Simulation summary

formula  space group  theory  result  expt.
SrHg2F4  R-3m  r2SCAN  maximum zone-center phonon frequency without the nonanalytic correction 352 1/cm; position of the strongest Raman peak between 120 and 400 cm⁻¹ 175 1/cm; absolute Raman efficiency of the dominant line in the 120–400 cm⁻¹ window 110.0 10⁻⁹ per cm and steradian; differential Raman cross-section per unit volume summed over all non-LO lines between 120 and 400 cm⁻¹ 268.1 10⁻⁹ per cm and steradian; peak area of the strongest Raman mode in the 120–400 cm⁻¹ region normalized to the area of the entire spectrum 41 %  -
NaCaAs  P4/nmm  r²SCAN+rVV10  maximum zone-center phonon frequency without the nonanalytic correction 241 1/cm; Raman shift of the most intense peak 95 1/cm; Raman scattering efficiency of the strongest peak above 50 cm⁻¹ 578.5 10⁻⁹ per cm and steradian; total Raman efficiency S_tot for shifts above 50 cm⁻¹ without LO lines 1459.6 10⁻⁹ per cm and steradian; contribution of the strongest Raman mode to the total peak area above 50 cm⁻¹ (without longitudinal optical modes) 40 %  -
Li6BaPd  Immm  r2SCAN  maximum zone-center phonon frequency without the nonanalytic correction 357 1/cm; frequency of the lowest-lying optical mode -28 1/cm  -
ZrPO3N  Ima2  r²SCAN+rVV10  maximum zone-center phonon frequency without the nonanalytic correction 1132 1/cm; position of the strongest Raman peak between 120 and 400 cm⁻¹ 336 1/cm; absolute Raman efficiency of the dominant line in the 120–400 cm⁻¹ window 60.2 10⁻⁹ per cm and steradian; differential Raman cross-section per unit volume summed over all non-LO lines between 120 and 400 cm⁻¹ 218.2 10⁻⁹ per cm and steradian; peak area of the strongest Raman mode in the 120–400 cm⁻¹ region normalized to the area of the entire spectrum 9 %  -
Ge2ON2  Cmc21  r²SCAN+rVV10  maximum zone-center phonon frequency without the nonanalytic correction 911 1/cm; position of the strongest Raman peak between 120 and 400 cm⁻¹ 220 1/cm; absolute Raman efficiency of the dominant line in the 120–400 cm⁻¹ window 354.2 10⁻⁹ per cm and steradian; differential Raman cross-section per unit volume summed over all non-LO lines between 120 and 400 cm⁻¹ 485.7 10⁻⁹ per cm and steradian; peak area of the strongest Raman mode in the 120–400 cm⁻¹ region normalized to the area of the entire spectrum 63 %  -
YIr3GaSi  P-6m2  r2SCAN  maximum zone-center phonon frequency without the nonanalytic correction 421 1/cm; frequency of the lowest-lying optical mode 44 1/cm; Y vibrational wavenumber (in phase with its own images) 92 1/cm  -
MoO3·H2O  P-1  r²SCAN+rVV10  maximum zone-center phonon frequency without the nonanalytic correction 3643 1/cm; position of the strongest Raman peak between 120 and 400 cm⁻¹ 227 1/cm; absolute Raman efficiency of the dominant line in the 120–400 cm⁻¹ window 201.2 10⁻⁹ per cm and steradian; differential Raman cross-section per unit volume summed over all non-LO lines between 120 and 400 cm⁻¹ 754.6 10⁻⁹ per cm and steradian; peak area of the strongest Raman mode in the 120–400 cm⁻¹ region normalized to the area of the entire spectrum 9 %  -
Li3IrAl2  P-3m1  r2SCAN  maximum zone-center phonon frequency without the nonanalytic correction 494 1/cm; frequency of the lowest-lying optical mode 68 1/cm; phonon ω_rms 296 1/cm  -
Ti(SeO3)2  P3  r²SCAN+rVV10  maximum zone-center phonon frequency without the nonanalytic correction 905 1/cm; position of the strongest Raman peak between 700 and 1400 cm⁻¹ 905 1/cm; absolute Raman efficiency of the dominant line in the 700–1400 cm⁻¹ window 17.6 10⁻⁹ per cm and steradian; differential Raman cross-section per unit volume summed over all non-LO lines between 700 and 1400 cm⁻¹ 29.3 10⁻⁹ per cm and steradian; peak area of the strongest Raman mode in the 700–1400 cm⁻¹ region normalized to the area of the entire spectrum 1 %  -
alpha-tristrontium phosphate  R-3m  r2SCAN  maximum zone-center phonon frequency without the nonanalytic correction 1070 1/cm; position of the strongest Raman peak between 700 and 1400 cm⁻¹ 951 1/cm; absolute Raman efficiency of the dominant line in the 700–1400 cm⁻¹ window 58.5 10⁻⁹ per cm and steradian; differential Raman cross-section per unit volume summed over all non-LO lines between 700 and 1400 cm⁻¹ 75.8 10⁻⁹ per cm and steradian; peak area of the strongest Raman mode in the 700–1400 cm⁻¹ region normalized to the area of the entire spectrum 46 %  highest zone-centre phonon 1071 cm⁻¹ (powder, Raman)
CsBeNbO4  F-43m  r²SCAN+rVV10  maximum zone-center phonon frequency without the nonanalytic correction 984 1/cm; position of the strongest Raman peak between 120 and 400 cm⁻¹ 327 1/cm; absolute Raman efficiency of the dominant line in the 120–400 cm⁻¹ window 116.4 10⁻⁹ per cm and steradian; differential Raman cross-section per unit volume summed over all non-LO lines between 120 and 400 cm⁻¹ 120.1 10⁻⁹ per cm and steradian; peak area of the strongest Raman mode in the 120–400 cm⁻¹ region normalized to the area of the entire spectrum 44 %  -
BaPb3Cl8  I4/mmm  r²SCAN+rVV10  maximum zone-center phonon frequency without the nonanalytic correction 210 1/cm; position of the strongest Raman peak between 120 and 400 cm⁻¹ 182 1/cm; absolute Raman efficiency of the dominant line in the 120–400 cm⁻¹ window 391.7 10⁻⁹ per cm and steradian; differential Raman cross-section per unit volume summed over all non-LO lines between 120 and 400 cm⁻¹ 619.3 10⁻⁹ per cm and steradian; peak area of the strongest Raman mode in the 120–400 cm⁻¹ region normalized to the area of the entire spectrum 57 %  -